Simulation summary

Crystal  Symmetry  System  Theory  Remark  Result  experimental value
monoclinic Zr$_{4}$PdPtNi$_{2}$Si$_{4}$  Pm, #6  -  HSE03  -  calculated smallest direct gap 0.932 eV  -
HfTe5  Cmcm  -  B1WC  -  calculated smallest direct gap 0.303 eV  band gap 0.01 eV (single crystal, 15 K, ARPES)
Ga2AlAs3  Cmc21  -0.5% uniaxial strain along [100]  DFT-HSE06  -  calculated smallest direct gap 1.780 eV; energy relative to the unstrained cell 0.248 meV/atom; uniaxial stress, positive in tension -0.618 GPa  -
rhombohedral Sr$_{2}$CaB$_{6}$O$_{12}$  R$\bar{3}$, #148  -  r2SCANh  -  calculated smallest direct gap 6.901 eV; median energy of the optical transitions 13.14 eV  -
rhombohedral RbIF$_{6}$  R$\bar{3}$m, #166  -  DFT-r2SCAN  -  calculated smallest direct gap 4.380 eV  -
wurtzite InSb  P6$_{3}$mc, #186  +1.2% uniaxial deformation along [0001]  DFT-HSE06  -  calculated smallest direct gap 0.259 eV; energy relative to the unstrained cell 1.284 meV/atom  unstrained InSb (sphalerite, F-43m): band gap 0.17 eV (300 K, direct)
trigonal Zr$_{2}$TiS$_{4}$Se$_{2}$  P3m1, #156  +2% uniaxial deformation along [11$\bar{2}$0]  HSE06+D3  -  calculated smallest direct gap 0.717 eV; energy relative to the unstrained cell 3.257 meV/atom; uniaxial stress, positive in tension 2.341 GPa  -
orthorhombic ordered Rb$_{2}$Zr$_{0.5}$Ti$_{0.5}$As$_{2}$  I222, #23  -  DD-RSH-CAM  -  calculated smallest direct gap 1.327 eV  -
tetragonal NaAlSiS$_{4}$  I$\bar{4}$, #82  -  DD-RSH-CAM  -  calculated smallest direct gap 6.056 eV  -
monoclinic C$_{7}$H$_{7}$NO$_{2}$S$_{4}$  P2$_{1}$/c, #14  -  HSE06+D3  -  calculated smallest direct gap 2.258 eV; hole mass (harmonic mean over directions) 4.394 m_e  -
tetragonal ordered Mg$_{0.5}$Zn$_{0.5}$Ge$_{0.5}$Si$_{0.5}$As$_{2}$  I$\bar{4}$, #82  -1.2% uniaxial deformation along [110]  DFT-HSE06  -  calculated smallest direct gap 1.794 eV; energy relative to the unstrained cell 1.026 meV/atom; uniaxial stress, positive in tension -1.146 GPa  -
tetragonal YTaO$_{4}$  P$\bar{4}$m2, #115  under 7.5 GPa  DFT-PBEsol  -  calculated smallest direct gap 2.810 eV  YTaO4 (C2/c) at ambient pressure: band gap 5.0 eV (transmittance)
Pb4S3Te  C2/m  -  DFT-HSE06  -  calculated smallest direct gap 1.004 eV  -
coesite (SiO2)  C2/c  -  GW (G0W0@r2SCAN)  -  calculated smallest direct gap 9.218 eV; median energy of the optical transitions 17.10 eV  SiO2 (P42/mnm): optical gap 8.75 eV (single crystal, 290 K, optical absorption threshold)
orthorhombic Au$_{2}$HgSiS$_{2}$Se$_{2}$  Fmm2, #42  using the Ag$_{2}$HgSiS$_{2}$Se$_{2}$ cell parameters  DFT-HSE06  -  calculated smallest direct gap 0.424 eV  -
Mg2ZnCdSeTe3  Pm  -  DFT-HSE06  -  calculated smallest direct gap 2.292 eV; hole mass (harmonic mean over directions) 0.429 m_e  -
beta-InSe  -  -  evGW@r2SCAN  -  calculated smallest direct gap 1.534 eV  band gap 1.34 eV (as the energy of the lowest free exciton, at 17 K, by optical absorption, on a single crystal)
trigonal NaAgBaFeV$_{2}$O$_{8}$  P3m1, #156  (0001) biaxial strain, ε = +1%  DFT-HSE06  doubtful: a missing or small moment may come from starting with too little spin, or none  calculated smallest direct gap 3.250 eV  -
SiCl4  I-43m  at 1.5 GPa  r2SCAN0  -  calculated smallest direct gap 8.553 eV  -
triclinic C$_{10}$H$_{6}$Te$_{2}$  P$\bar{1}$, #2  (001) biaxial strain, ε = -1.2%  HSE06+D3  -  calculated smallest direct gap 2.863 eV; hole mass (harmonic mean over directions) 1.848 m_e  -
trigonal Fr$_{3}$HCl$_{2}$  P$\bar{3}$m1, #164  -  HSEsol  -  calculated smallest direct gap 3.942 eV; hole mass (harmonic mean over directions) 5.764 m_e; shear modulus (Hill average) 6.19 GPa; Young's modulus (Hill average) 15.83 GPa; elastic constant C11 18.73 GPa; elastic constant C12 6.80 GPa  -
hexagonal LiO  P63/mmc  +1.5% uniaxial strain along [1-100]  TASK  -  calculated smallest direct gap 3.732 eV  unstrained LiO (P63/mmc): optical gap 3.0 eV (powder, 295 K, UV/Vis diffuse reflectance)
triclinic C$_{4}$Br$_{4}$S$_{3}$  P$\bar{1}$, #2  under 1 GPa  HSE06+D3  -  calculated smallest direct gap 2.646 eV  -
tetragonal ordered Sr$_{0.5}$Ca$_{0.5}$InAlTe$_{4}$  P422, #89  -  r2SCAN0  -  calculated smallest direct gap 2.563 eV  -
Rb2O8IBr  I-4m2  at 2.5 GPa  DFT-HSE06  -  calculated smallest direct gap 4.705 eV  -
C16H4F6P2O2  P-1  -  HSE06+D3  -  calculated smallest direct gap 2.339 eV  -
K2TeBrCl5  I4mm  +2.4% uniaxial strain along [100]  B3PW91  -  calculated smallest direct gap 3.733 eV  -
tetragonal FrK$_{2}$NbO$_{4}$  I$\bar{4}$2m, #121  [110]–[001] shear strain: +1.5%  DFT-HSE06  -  calculated smallest direct gap 5.072 eV; hole mass (harmonic mean over directions) 2.794 m_e; energy relative to the unstrained cell 0.197 meV/atom; shear stress 0.203 GPa  -
tetragonal SrZnBiF  P4/nmm, #129  -  DFT-HSE06  -  calculated smallest direct gap 0.481 eV  -
rhombohedral ordered GaP$_{0.8}$Sb$_{0.2}$  R3m, #160  using the Al$_{5}$P$_{4}$Sb cell parameters  DFT-HSE06  -  calculated smallest direct gap 0.594 eV  -
monoclinic CsNa$_{2}$TaSe$_{3}$O  Cm, #8  -  evGW0@r2SCAN  -  calculated smallest direct gap 4.764 eV  -
trigonal HfSn$_{4}$S$_{4}$Se$_{6}$  P3m1, #156  -  GW (G0W0@PBE)  -  calculated smallest direct gap 1.571 eV; median energy of the optical transitions 5.384 eV  -